First-principles data

In experiments on bulk MoAs2 (C2/m), the band gap is 0 eV (a metal, no gap). the molybdenum diarsenide (100) surface (C2/m, #12) (11.9-Å-thick slab) was studied in GGA-PBE, where its computed bandgap equals 0.00 eV.
In the lab, bulk GeTe (distorted rock salt, R3m) shows a band gap of 0.6 eV. the α-germanium(II) telluride (11-20) surface (R3m, #160) (4.2-Å-thick slab) was studied in HSE06@PBE, where its computed bandgap equals 1.03 eV.
A two-dimensional structure of ordered Hf0.5Zr0.5STe0.25Se0.75 was studied in HSE, where its computed bandgap equals 1.00 eV.
Ga2Al2P3As (Cm) was studied in GGA-PBEsol, where its computed bandgap equals 1.34 eV.
Within GGA-PBEsol, Li2PdH2 (Fmmm, #69) is found to have a computed bandgap of 0.00 eV.
YSc3AlN5 (Cm, #8) was studied in HSE, where its computed bandgap equals 1.26 eV.
Within LDA, a slab cut parallel to the (110) plane of mercury(II) telluride (film thickness ~12 Å) is found to have a computed bandgap of 0.36 eV.
In the lab, SrCu2Sb2 (P4/nmm) shows a band gap of 0 eV (a metal, no gap). Within GGA-PBE, SrCu2Sb2 (P4/nmm, #129) is found to have a computed bandgap of 0.00 eV.
the Mg6S3Te2Se (10-10) surface (P31m, #157) (12.8-Å-thick slab) was studied in HSE06@PBE, where its computed bandgap equals 3.33 eV.
Within GGA-PBEsol, the KSr2AsI2 (11-20) surface (P-6m2, #187) (9.0-Å-thick slab) is found to have a computed bandgap of 0.77 eV.
Within PBE0@PBE, a sheet of Ag4BrClI2 (I4mm) (1 layer) is found to have a computed bandgap of 3.72 eV.
When GeBi2Te4 (R-3m) is measured, the band gap is 0.19 eV (trigonal). GeBi2Te4 (R-3m, #166) was studied in HSE, where its computed bandgap equals 0.87 eV.
Within LDA, GeBi2S2Te2 (R3m, #160) (remark: doubtful: the gap is so narrow that the bands may be crossed or inverted) is found to have a computed bandgap of 0.05 eV.
the Bi4AsTe4I (010) surface (C2/m, #12) (6.5-Å-thick slab) was studied in GGA-PBE (remark: doubtful: the gap is so narrow that the bands may be crossed or inverted), where its computed bandgap equals 0.07 eV.
lanthanum yttriate (C2/m, #12) was studied in r²SCAN, where its computed bandgap equals 4.41 eV.
Within HSE03, Sc2Ti2O7 (C2/m) is found to have a computed bandgap of 5.09 eV.
the C11b moly disilicide (001) surface (3.9-Å-thick slab) was studied in vdW-DF-cx, where its computed bandgap equals 0.00 eV.
The (11-20) surface of Zn2SSe (R3m) (7.8 Å film) was studied in HSEsol, where its computed bandgap equals 3.27 eV.
As measured, SnSSe (alloy, P-3m1) has a band gap of 1.59 eV (nanostructure, diffuse reflectance). Within HSE06@PBE, Janus SnSSe (P3m1) is found to have a computed bandgap of 1.40 eV.
Zn3SSeTe (Cm, #8) was studied in LDA, where its computed bandgap equals 0.79 eV.
When bulk ZnTe (F-43m) is measured, the band gap is 2.3 eV (bulk). Within HSE, the (110) surface of ZnTe (F-43m) (10.9 Å film) is found to have a computed bandgap of 2.50 eV.
When ZnSe (P63mc) is measured, the band gap is 2.83 eV (wurtzite, 300 K). Within HSE06@PBE, wurtzite zinc monoselenide is found to have a computed bandgap of 2.41 eV.
Sc2CN (P4/mmm, #123) was studied in GGA-PBE, where its computed bandgap equals 0.00 eV.
Ti2NiPtSi2 (P-4m2, #115) was studied in GGA-PBE, where its computed bandgap equals 0.49 eV.
Within RPBE, the (11-20) surface of Ni2SeS (P-6m2) (7.1 Å film) is found to have a computed bandgap of 0.00 eV.
Within r²SCAN, TiNb3C4 (Pm-3m) is found to have a computed bandgap of 0.00 eV.
Within revPBE+D3(BJ), SnGe3O8 (C222) is found to have a computed bandgap of 1.37 eV.
Experimentally, BN (P-6m2) has an optical gap of 6.15 eV (nanostructure, 1 layer, 4 K, deep-UV reflectance contrast). Within HSE, a sheet of BN (P-6m2) (1 layer) is found to have a computed bandgap of 5.64 eV.
In the lab, bulk Hf3Ge2 (P4/mbm) shows a band gap of 0 eV (metallic, no gap). Within rVV10, the Hf3Ge2 (100) surface (P4/mbm, #127) (10.6-Å-thick slab) is found to have a computed bandgap of 0.00 eV.
As measured, bulk CuBiS2 (Pnma) has a band gap of 1.65 eV (approximate value). A (010)-oriented surface of emplectite (CuBiS2) (5.8-Å-thick slab) was studied in GGA-PBEsol, where its computed bandgap equals 0.80 eV.
Within GGA-PBEsol, IrRuO4 (Cmmm, #65) is found to have a computed bandgap of 0.00 eV.
Experimentally, bulk Ta2O5 (phase not stated) has a band gap of 3.85 eV (crystalline). Within HSE06@PBE, the ditantalum pentoxide (010) surface (Cmmm, #65) (19.7-Å-thick slab) is found to have a computed bandgap of 2.79 eV.